formula  symmetry  system  functional  remark  computed direct band gap [eV]  measured
HfSn₃S₇Se  Pm  -  B3LYP  doubtful: the step to a band edge, which was taken from another method's bands, may not hold here  1.649  -
YNbO4  Cmmm  at 7.5 GPa  PBE0@PBE  -  5.213  YNbO4 (C2/c): optical gap = 4.4 eV (at an unstated temperature, from Tauc plots of transmittance, on a single crystal)
ordered In₀.₇₅Al₀.₂₅N  Cm  -  GGA-PBE  -  0.435  -
wurtzite GaP  P6₃mc  -  PBE+SOC  -  1.278  GaP (P63mc): band gap = 2.19 eV (nanostructure, film, 10 K, photoluminescence excitation)
Mg₂AsBr  R3m  under 6 GPa pressure  HSE06@PBE  -  1.040  -
LiAlS2  Pmmm  -  PBE+D3(BJ)  -  0.667  -
TaNbO₅  P2/m  -1.5% equibiaxial strain in (100)  PBE0@PBE  -  5.328  -
Li₄ZrCO₆  C2  under 16 GPa pressure  GGA-PBEsol  -  4.209  -